compound, symmetry, case, theory, remark, result, lab value
BaAgI5Br, P1, -, PBEsol, "doubtful: the average over energy may be far from the value at the Fermi level itself, and can even change the other way", density of states within about 0.2 eV of the Fermi level 0.526 states/eV per atom, -
intermetallic MgAgAl, Cmcm, at the lattice parameters of MgCuAl, PBEsol, -, "density of states within about 0.2 eV of the Fermi level 0.281 states/eV per atom; Drude plasma energy (mean over directions) 6.600 eV; resistivity times mean free path, ρλ (mean over directions) 11.47 10⁻¹⁶ Ω m²", -
MoRu2Ni, P-6m2, at 6 GPa, r2SCAN, -, "density of states within about 0.2 eV of the Fermi level 1.228 states/eV per atom; mean Fermi velocity 3.299 10⁵ m/s; Drude plasma energy (mean over directions) 6.171 eV; Drude plasma energy (in the basal plane) 6.468 eV; Drude plasma energy (along c) 5.528 eV; resistivity times mean free path, ρλ (mean over directions) 5.679 10⁻¹⁶ Ω m²", -
Co2TiAl, P4/mmm, -, LDA (VWN), -, density of states within about 0.2 eV of the Fermi level 0.884 states/eV per atom; mean Fermi velocity 2.546 10⁵ m/s; largest spin moment on one atom 0.000 μB, Co2TiAl (Fm-3m): ordered moment 0.35 μB (for Co)
intermetallic HfPt2Ga, P63/mmc, (11-20) plane strained biaxially by +1.5%, SCAN+rVV10, -, "density of states within about 0.2 eV of the Fermi level 0.353 states/eV per atom; energy relative to the unstrained cell 7.854 meV/atom; mean in-plane stress, positive in tension 4.855 GPa", -
TiF, R-3m, at 1.5 GPa, rVV10, -, density of states within about 0.2 eV of the Fermi level 0.358 states/eV per atom; mean Fermi velocity 1.520 10⁵ m/s, -
magnesium zirconium carbide MgZr2C, R3m, -, r2SCAN, -, "density of states within about 0.2 eV of the Fermi level 0.661 states/eV per atom; mean Fermi velocity 3.144 10⁵ m/s; Drude plasma energy (mean over directions) 3.425 eV; Drude plasma energy (in the basal plane) 3.831 eV; Drude plasma energy (along c) 2.418 eV; resistivity times mean free path, ρλ (mean over directions) 16.97 10⁻¹⁶ Ω m²", -
rutile IrO2, -, -, rev-vdW-DF2, -, density of states within about 0.2 eV of the Fermi level 0.490 states/eV per atom, -